DFT results

Task: estimate the HSEsol result for CaTiO3 [P4mm, No. 99].
Answer: calculated E_g^dir 4.425 eV
When CaTiO3 (orthorhombic perovskite, Pnma) is measured, the smallest direct gap is 3.5 eV (Gamma-Gamma, approximate).

Q: What does HSE06@PBE give for RbLiF2 [C2/c] (+2.4% uniaxial strain along [100])?
A: The calculated E_g^dir is 8.585 eV.

Q: What does HSE06@PBE give for Li2Al2SiGe3O12 [P1] (+0.8% uniaxial strain along [100])?
A: The calculated E_g^dir is 5.545 eV.

Task: estimate the HSE06@PBE result for PbMg3Se2Te2 [Pm, No. 6] (fixed PbCd3Se2Te2 cell).
Answer: calculated E_g^dir 2.300 eV

Q: What does HSE06@PBE give for InGa3Al2N6 [Cm, No. 8]?
A: The calculated E_g^dir is 2.864 eV.

Task: estimate the DFT-LDA result for AlB2N3 [Cm, No. 8].
Answer: calculated E_g^dir 3.106 eV

Q: What does HSE06 hybrid DFT give for Na2Cu2MoO6 [C2, No. 5]?
A: The calculated E_g^dir is 3.105 eV and the largest on-site spin moment is 0.714 Bohr magnetons.

Task: estimate the GW (G₀W₀@PBEsol) result for Hf2TiSiO8 [I-4m2] (+3.6% shear strain between [110] and [001]).
Answer: calculated E_g^dir 6.185 eV

Task: estimate the GLLB-SC result for ordered Ge2.5Si0.5N4 [F-43m, No. 216].
Answer: calculated E_g^dir 3.776 eV

Task: estimate the DFT (PBEsol) result for InScO3 [C2/m, No. 12].
Answer: calculated E_g^dir 2.936 eV

Q: What does HSE06@PBE give for YNbO4 [Cmmm, No. 65]?
A: The calculated E_g^dir is 4.450 eV.
Experiment gives YNbO4 (monoclinic fergusonite, C2/c) a band gap of 4.55 eV (powder, UV-vis diffuse reflectance).

Q: What does HSE06@PBE give for YGa2AlN4 [Pm, No. 6] (uniaxial [100] strain of +1.6%)?
A: The calculated E_g^dir is 3.147 eV.